Q: What does optB88-vdW give for SiGe (P63/mmc)?
A: The cell volume per atom is 19.3 Å^3/atom.

Q: What does PBE give for LaAlO₃ (I4/mcm, #140)?
A: The εs is 29.6.
In the lab, LaAlO3 (R-3c) shows a static permittivity of 24 (single crystal, 300 K, at 10 GHz).

Task: estimate the HSE06 result for YOI (P4/nmm, #129) (on the lattice of LaOI).
Answer: computed bandgap energy 4.24 eV

Q: What does PBEsol give for a sheet of GeSb2Te4?
A: The computed smallest direct gap is 0.803 eV.

Q: What does PBEsol give for PtPdSe₂S₂ (P2₁/c, #14)?
A: The orientationally averaged effective hole mass (harmonic average) is 0.651 m_0.

Q: What does GW (G0W0 from PBEsol) give for GaB₂N₂P (P3m1, #156)?
A: The computed bandgap energy is 1.68 eV.

Task: estimate the LDA result for InGaNAs (R3m) (at 2 GPa).
Answer: computed bandgap energy 0.00 eV

Task: estimate the PBEsol result for cubic CaZrO₃ (at 4.5 GPa).
Answer: lattice parameter along the a axis 4.060 Å, theoretical density 4.447 g cm⁻³, average nearest-neighbor distance 2.198 Å, shortest Ca–neighbor distance in the first coordination shell 2.871 Å, longest Ca bond length in the first coordination shell 2.871 Å and relative volume change -2.522 %
Experiment gives CaZrO3 (Pm-3m) at ambient pressure a = 4.02 Å (diffraction). Experiment gives CaZrO3 (perovskite type, Pnma) at ambient pressure a density of 4.621 g/cm³ (X-ray cell volume).

Task: estimate the LDA result for CoCu₂ (Fm3̄m, #225).
Answer: lowest zone-center optical phonon frequency (negative if imaginary) 183.8 1/cm

Task: estimate the LDA result for Sn3Sb (Pm) (on the lattice of Bi3Sb) (remark: doubtful).
Answer: Fermi velocity averaged over the Fermi surface 7.230 10⁵ m/s

Task: estimate the RPBE+D3 result for InBP₂ (P4̄m2, #115) (remark: without LO-TO splitting).
Answer: maximum zone-center phonon frequency (no LO-TO splitting) 638 1/cm

Task: estimate the PBEsol result for Ni3Sb (Pm-3m).
Answer: compression modulus 192 GPa

Q: What does HSE06@PBE give for rutile SnO₂ (P4₂/mnm, #136)?
A: The computed smallest direct gap is 2.718 eV.
Experimentally, SnO2 (P42/mnm) has a band gap of 3.54 eV (rutile, 298 K, direct).

Task: estimate the PET-OMAD-S+D3(BJ) (machine-learned potential) result for ordered AgTa₀.₅Nb₀.₅O₃ (R3, #146).
Answer: cell volume per atom 11.7 Å^3/atom

Q: What does LDA give for CuInO₂ (P4mm, #99) (on the lattice of CuGaO2)?
A: The DOS near EF (about ±0.2 eV) is 0.315 states/eV per atom and the Fermi velocity averaged over the Fermi surface is 5.424 10⁵ m/s.

Task: estimate the HSE06@PBE result for a nanosheet of ordered In₀.₇₅Ga₀.₂₅Te (+4.5% biaxial strain in its plane) (remark: doubtful).
Answer: VBM depth below vacuum 5.51 eV